At the PBEsol level, tetragonal W-Al compound WAl in I41/amd shows an energy of formation of 0.39 eV/atom.
According to PBEsol, trigonal zinc sulfide ZnS in P3m1 has a calculated smallest direct gap of 2.105 eV. Experiment gives ZnS (sphalerite, F-43m) a band gap of 3.8 eV (p-type).
At the r2SCAN level, cubic sodium manganese iodide Na2MnI6 in Fm-3m shows a density of states within about 0.2 eV of the Fermi level of 0.381 states/eV per atom, a spin polarisation near the Fermi level of 26.63 % and a largest spin moment on one atom of 3.720 μB.
According to r2SCAN, monoclinic Al1 Hg1 In1 S2 Te2 in C2 has a density of 5.273 g/cm³, a mean distance to the nearest neighbour of 2.457 Å, a lattice constant a of 8.416 Å, a lattice constant b of 11.05 Å, a lattice constant c of 6.093 Å and a β of the conventional cell of 132.7 °.
According to vdW-DF2, tetragonal Nb-W compound Nb4W5 in I4/mmm (uniaxial [110] strain of +1.2%) has a density of states within about 0.2 eV of the Fermi level of 0.576 states/eV per atom.
According to HISS, Co2Pd3Ni3 in Pmmm (remark: doubtful: the cell isn't fully relaxed) has a volume of 13.7 Å³/atom.
At the WC level, hexagonal Hf-Ta-Al compound HfTaAl in P63/mmc shows an elastic constant C33 of 348.9 GPa, an elastic constant C44 of 62.08 GPa, a Poisson's ratio (Hill average) of 0.284, a longitudinal speed of sound in a polycrystal of 4.654 km/s, a transverse speed of sound in a polycrystal of 2.557 km/s and an elastic Debye temperature of 324.0 K.
At the HSE06+D3(BJ) level, triclinic C6H8Al2O4 in P-1 (uniaxial [001] strain of +1%) shows a calculated smallest direct gap of 4.385 eV.
At the PBEsol+SOC level, tetragonal U-Pt-In compound UPt2In in I4/mmm (ε_biax = +1% in the (001) plane) shows a net moment of 0.00 μB/atom.
According to DD-PBE0, rhombohedral F1 Lu1 S1 in R-3m has a calculated band gap of 3.85 eV.
According to rev-vdW-DF2, InGaS2 in P3m1 has a lowest optical phonon at the zone centre (negative if imaginary) of 22.39 cm⁻¹.
According to LDA, rhombohedral As4 B1 In3 in R-3m (pressure: 6 GPa) has a calculated band gap of 0.00 eV.
According to LAK, BaAu2SiSe4 in I222 has an energy of formation of -0.89 eV/atom.
At the optB88-vdW level, cubic rubidium lithium cadmium fluoride Rb2LiCdF6 in Fm-3m shows a density of states within about 0.2 eV of the Fermi level of 0.860 states/eV per atom.
According to HSE06, Be3N2 in P63/mmc (+3% biaxial strain in the (0001) plane, other dimensions held) has a calculated smallest direct gap of 5.911 eV, a hole mass (harmonic mean over directions) of 0.730 m_e, an energy relative to the unstrained cell of 21.93 meV/atom and a mean in-plane stress, positive in tension of 16.50 GPa. Experiment gives Be3N2 (Ia-3) a band gap of 3.8 eV (film, ellipsometry).
At the r2SCAN level, tetragonal Mn-Fe-Ni compound MnFe3Ni12 in P4/mmm shows an energy of formation of -0.16 eV/atom.
According to PBEsol, Nb4Pt5Pd in P4/mmm has an elastic constant C33 of 407.9 GPa, an elastic constant C44 of 142.1 GPa, a Poisson's ratio (Hill average) of 0.307, a longitudinal speed of sound in a polycrystal of 5.080 km/s, a transverse speed of sound in a polycrystal of 2.682 km/s and an elastic Debye temperature of 356.9 K.
At the r2SCAN level, orthorhombic Ag2 As1 F5 O1 in Imm2 (ε_biax = +1% in the (001) plane) shows a calculated smallest direct gap of 1.789 eV.
At the r²SCAN+rVV10 level, trigonal S2 Se2 Ti1 W1 in P3m1 shows an energy of formation of -0.96 eV/atom.
At the LDA level, triclinic B1 Cs1 F2 H2 in P1 shows a volume of 15.3 Å³/atom.
At the evGW0@r²SCAN level, trigonal Al4 Ga2 P1 Sb5 in P3m1 shows an onset of strong absorption (10 per μm) of 2.754 eV, a reflectance at 589 nm of 32.05 %, a refractive index at 589 nm of 3.605, an extinction coefficient at 589 nm of 0.121, a refractive index at 193 nm of 1.117 and an extinction coefficient at 193 nm of 2.798.
At the r2SCAN level, rhombohedral Mg-Mn-Co compound MgMnCo2 in R-3m (remark: doubtful) shows a highest zone-centre vibration of the computed cell of 354.6 cm⁻¹ and a largest spin moment on one atom of 3.445 μB.
At the GFN1-xTB (tight binding) level, monoclinic zirconium niobium sulfide ZrNbS4 in P2/m (remark: doubtful: it relaxed to a cell whose proportions differ from the given one's by over 8%) shows a density of states within about 0.2 eV of the Fermi level of 1.245 states/eV per atom.
According to PBEsol, tetragonal Ta-Cr-Ru compound Ta2CrRu in P4/mmm has an energy of formation of -0.28 eV/atom.